Simulation summary

PW91 run on clinocervantite (SbO2), (001) surface, 6.5 Å thick film finished: WF = 4.8 eV
DFT (PBEsol) run on C40 CrSi2, (0001) surface, 8.5 Å thick film (remark: doubtful: it includes the strain energy of another functional's geometry) finished: surface formation energy = 2.3 J m⁻²
DFT (PBEsol) run on AlB2P2As [P3m1], (11-20) surface, 8.3 Å film finished: surface formation energy = 0.8 J m⁻²
DFT (PBEsol) run on TiGa3O6 [R3] finished: density of states within about 0.4 eV of the Fermi energy = 0.327 states/eV per atom, spin polarization P close to the Fermi level = 88.41 %, maximum local spin moment = 0.587 Bohr magnetons
DFT (r2SCAN) run on Li2PNO2 [Cmc2_1], carbon incorporated on the nitrogen sublattice, 25% C-doped finished: total spin moment m_s of the cell = 1 Bohr magnetons, maximum local spin moment = 0.373 Bohr magnetons
DFT (PBEsol) run on SrCaSi [Pnma], (010) surface, 4.9 Å thick film finished: WF = 2.2 eV
PET-OMat-S (machine-learned potential) run on antifluorite Mg2Ge [Fm-3m] finished: enthalpy of formation = -0.3 eV atom⁻¹ [observed: formation enthalpy -115.2 kJ/mol (cubic, 298 K)]
DFT (r2SCAN) run on cubic inverse perovskite Ca3GeO finished: calculated electronic band gap = 0.2 eV [observed: Ca3GeO (Imma): optical gap 0.8 eV (from a Tauc plot for a direct gap, at room temperature, by diffuse reflectance, on a pressed powder)]
DFT (LDA) run on MoSeTe [P-3m1], two-dimensional crystal, 2 layers thick finished: electron affinity (EA) = 3.8 eV
DFT (LDA) run on Rb2PtI6 [Fm-3m], (111) surface, 12.9 Å thick film (remark: doubtful: it includes the strain energy of another functional's geometry) finished: surface formation energy = 0.1 J m⁻²
DFT (r2SCAN) run on K2PtF6 [P-3], neutral interstitial fluorine, supercell of 27 atoms finished: total spin moment m_s of the cell = 1 Bohr magnetons, maximum local spin moment = 0.475 Bohr magnetons
HSE06@PBE run on AlN, (10-10) surface, 10.8 Å thick film finished: calculated electronic band gap = 3.9 eV [observed: bulk AlN (hexagonal, P63mc): band gap 6.28 eV (0 K)]
DFT (PBE) run on MnP-type NiSi [Pnma], (001) surface, 8.4 Å film finished: avg. NN distance r_NN = 2.278 Å, separation of the film's two opposite outermost atomic planes = 6.938 Å, separation of the closest pair of atoms = 2.243 Å
DFT (PBEsol) run on CuCl, (110)-oriented film, slab thickness of about 9 Å finished: calculated electronic band gap = 1.1 eV
DFT (LDA) run on hexagonal Y2O2S [P-3m1], (11-20) surface, 7.5 Å thick film finished: electron affinity (EA) = 2.4 eV
DFT (PBEsol) run on Zn2SeTe [R3m], neutral Zn-on-Se antisite, 28-atom cell (remark: doubtful: the moment doesn't fit the electron count, so bands are partly filled on this k-mesh) finished: calculated largest E_g near the Fermi energy = 0.385 eV, calculated E_LUMO − E_HOMO = 0.000 eV [observed: undoped ZnSe0.5Te0.5 (alloy, F-43m): band gap 2.12 eV]
DFT (PBEsol) run on Li2Sr [Fd-3m], Na substituting for Sr, 1 in 16 finished: length of lattice vector a = 9.063 Å, average distance from the impurity site to the 16 nearest atoms = 3.770 Å, ΔV_atom/V_atom = -1.225 %
SevenNet-l3i5 (machine-learned potential) run on SrPbHfTiO6 [I-4] finished: enthalpy of formation = -2.8 eV atom⁻¹
EAM (force field) run on WMo [Imma], (001) surface, 4.4 Å thick film finished: surface formation energy = 2.4 J m⁻²
DFT (LDA) run on dhcp Co, (0001) surface, 13.9 Å thick film (remark: doubtful: it includes the strain energy of another functional's geometry) finished: surface formation energy = 2.7 J m⁻² [observed: Co (phase not stated): mean surface energy 2.282 J/m² (high temperature, printed temperature unit doubtful)]
DFT (LDA) run on SnGeSi [P3m1], neutral germanium vacancy (next to 3 Si and 1 Sn), supercell of 24 atoms finished: density of states within about 0.4 eV of the Fermi energy = 0.297 states/eV per atom
HSE06@PBE run on Al2Ga2CO4 [Cc] finished: calculated electronic band gap = 4.6 eV
PBE+D3(BJ) run on SnSe2, neutral tin vacancy in a sheet, +0.5% in-plane biaxial strain, 36-atom supercell, Se-rich conditions (remark: doubtful: it includes the strain energy of another functional's geometry) finished: energy of formation = 2.7 eV
DFT (PBEsol) run on MgZnSe2, (11-20)-oriented film, ≈8-Å-thick layer, film plane {110} in the underlying cubic frame, outermost Se exchanged for O finished: electron affinity (EA) = 3.7 eV